{"formula": "BGa₄P₄Sb", "sg": "No. 160", "xc": "PET-MAD-S 1.6 (machine-learned potential)", "V/N [Å³ per atom]": 19.9}
{"formula": "Pb3CdSn2S6", "sg": "Amm2", "xc": "MACE-MPA-0 (machine-learned potential)", "V/N [Å³ per atom]": 25.8}
{"formula": "TlPO4", "sg": "I-4", "xc": "SG4", "V/N [Å³ per atom]": 17.8, "observed": "TlPO4 (Cmcm): volume 12.73 Å³/atom (diffraction)"}
{"formula": "GaAsS4", "sg": "I-4", "xc": "MACE-MPA-0 (machine-learned potential)", "V/N [Å³ per atom]": 25.6}
{"formula": "Pb₄AsI₅", "sg": "No. 12", "xc": "GGA-PBEsol", "V/N [Å³ per atom]": 38.1}
{"formula": "Pd2RhAl3", "sg": "P-3m1", "xc": "r²SCAN", "V/N [Å³ per atom]": 13.9}
{"formula": "LiSrP (lithium strontium phosphide)", "sg": "No. 129", "xc": "GGA-PBEsol", "V/N [Å³ per atom]": 21.3}
{"formula": "Cu₂BaGeSe₄", "sg": "No. 23", "case": "-0.75% biaxial strain in the (001) plane", "xc": "PET-MAD-S 1.6+D3(BJ) (machine-learned potential)", "V/N [Å³ per atom]": 25.0}
{"formula": "TiAuB (titanium gold boride)", "sg": "No. 63", "xc": "optB88-vdW", "V/N [Å³ per atom]": 12.8}
{"formula": "GaAl3Sb2As2", "sg": "Pmm2", "xc": "r²SCAN+D4", "V/N [Å³ per atom]": 25.7}
{"formula": "CsLiMgO₂ (cesium lithium magnesium oxide)", "sg": "No. 12", "xc": "HSE", "V/N [Å³ per atom]": 15.4}
{"formula": "Ca-Pt-Sn compound Ca₂Pt₂Sn", "sg": "No. 71", "xc": "HSE12", "V/N [Å³ per atom]": 22.7}
{"formula": "MgZn3S2Se2", "sg": "R3m", "case": "+1% uniaxial strain along [0001]", "xc": "LDA", "V/N [Å³ per atom]": 21.0}
{"formula": "Ta-Zr-Zn compound TaZr₄Zn₃", "sg": "No. 123", "xc": "GGA-PBEsol", "V/N [Å³ per atom]": 18.4}
{"formula": "MgS₂ (magnesium sulfide)", "sg": "No. 205", "case": "+1% biaxial strain in the (001) plane", "xc": "r²SCAN", "V/N [Å³ per atom]": 19.1}
{"formula": "Mg-Pt-Sn compound MgPtSn", "sg": "No. 216", "xc": "WC", "V/N [Å³ per atom]": 21.1}
{"formula": "orthorhombic ZnSiN2", "sg": "Pna21", "case": "-0.5% biaxial strain in the (001) plane", "xc": "r²SCAN", "V/N [Å³ per atom]": 10.2}
{"formula": "Co₂Si (cobalt silicide)", "sg": "No. 189", "xc": "rMS-RPBEl", "V/N [Å³ per atom]": 11.1, "observed": "Co2Si (Pnma): volume 10.89 Å³/atom (diffraction)"}
{"formula": "LaPtSi (lanthanum platinum silicide)", "sg": "No. 109", "case": "-1% biaxial strain in the (001) plane", "xc": "LDA", "V/N [Å³ per atom]": 21.0}
{"formula": "GaHg₂CuTe₃S", "sg": "No. 8", "case": "+3.6% biaxial strain in the (001) plane", "xc": "HSE", "V/N [Å³ per atom]": 29.6}
{"formula": "TiW₂NbC₂ (titanium tungsten niobium carbide)", "sg": "No. 6", "xc": "MACE-MPA-0 (machine-learned potential)", "V/N [Å³ per atom]": 12.9}
{"formula": "TiRuTe (titanium ruthenium telluride)", "sg": "No. 216", "xc": "GGA-PBEsol", "V/N [Å³ per atom]": 18.7}
{"formula": "Sr₂H₄Se₃S", "sg": "No. 8", "xc": "r²SCAN+D3(BJ)", "V/N [Å³ per atom]": 23.7}
{"formula": "HfTaNbC₃ (hafnium tantalum niobium carbide)", "sg": "No. 156", "case": "+2.4% biaxial strain in the (11-20) plane", "xc": "r²SCAN", "V/N [Å³ per atom]": 12.0}